vdW-DF gives Co2CrSb2Ti in R3m (+1.5% strain along the [11-20] axis, no transverse cell relaxation) a net moment of 0.33 μB per atom.
SevenNet-0 (machine-learned potential) gives ordered Hf0.5Ti0.5Si2 in Amm2 (+1% axial strain in the [001] direction) an energy relative to the unstrained cell of 0.424 meV/atom and a uniaxial stress, positive in tension of 0.911 GPa.
GGA-PBE gives NiAs-type PtSb in P63/mmc a density of states within about 0.2 eV of the Fermi level of 0.486 states/eV per atom.
GGA-PBEsol gives InAlMgO4 in R3m an elastic constant C13 of 115.3 GPa, an elastic constant C33 of 268.0 GPa, an elastic constant C44 of 70.02 GPa, a Poisson's ratio (Hill average) of 0.323, a longitudinal speed of sound in a polycrystal of 7.260 km/s and a transverse speed of sound in a polycrystal of 3.714 km/s.
In experiments on Zr (P63/mmc), the C44 is 32 GPa (hexagonal, single crystal, 293 K), the Poisson's ratio is 0.331 (sound velocities), the longitudinal speed of sound is 4650 m/s (hexagonal, 298 K), the transverse speed of sound is 2.22 km/s and the Debye temperature is 280 K (polycrystal, from elastic constants, from room-temperature ultrasonic velocities). PET-OMat-S (machine-learned potential) gives α-zirconium an elastic constant C44 of 28.25 GPa, a Poisson's ratio (Hill average) of 0.355, a longitudinal speed of sound in a polycrystal of 4.425 km/s, a transverse speed of sound in a polycrystal of 2.096 km/s and an elastic Debye temperature of 245.4 K.
GGA-PBEsol predicts that As3Ga5InSb3 in Cm has a lattice constant a of 15.66 Å, a lattice constant b of 4.206 Å, a lattice constant c of 10.01 Å, a density of 5.514 g/cm³, a mean distance to the nearest neighbour of 2.521 Å and a β of the conventional cell of 105.8 °.
PET-MAD-S 1.6 (machine-learned potential) predicts that Al2AsBP2 in Imm2 has a bulk modulus of 92 GPa.
GGA-PBE predicts that SrBiCuS3 in Cmcm has a density of 5.471 g/cm³, a mean distance to the nearest neighbour of 2.571 Å, a lattice constant a of 4.011 Å, a lattice constant b of 13.09 Å, a lattice constant c of 10.55 Å and a mean distance from the Bi site to its 6 nearest neighbours of 2.831 Å.
In the lab, Tl (Im-3m) shows a volume of 29.25 Å³/atom (diffraction). SCAN predicts that Tl in Im-3m has a volume of 29.4 Å³ per atom.
HSE06@PBE predicts that a 2D sheet of Hf2S4Se2Zr (uniaxial strain of +3.2% parallel to the shortest primitive vector, no Poisson relaxation) has a calculated band gap of 2.09 eV.
r²SCAN+rVV10 predicts that Au3Cd2 in C2/m has a density of states within about 0.2 eV of the Fermi level of 0.254 states/eV per atom.
PET-OMat-S (machine-learned potential) gives a sheet of NiCl2 (+2.4% biaxial strain in its plane) an energy relative to the unstrained cell of 8.017 meV/atom and a mean in-plane stress, positive in tension of 1.458 N/m.
vdW-DF-cx gives Zn4SSe2Te in Pmm2 (-2% uniaxial strain along [100]) a volume of 23.0 Å³ per atom.
GGA-PBEsol predicts that LiMgZnMn3O8 in R3m (-0.75% biaxial strain in the (0001) plane) has a volume of 9.7 Å³ per atom.
PBE+D3(BJ) predicts that AsIn2N in Pmn2_1 (biaxial ε∥ = +3.6%, (001) plane) (remark: doubtful) has an energy relative to the unstrained cell of 21.68 meV/atom.
SevenNet-l3i5 (machine-learned potential) predicts that ordered Hg0.5Zn0.5Se in P3m1 (at 1 GPa) has a volume of 26.6 Å³ per atom.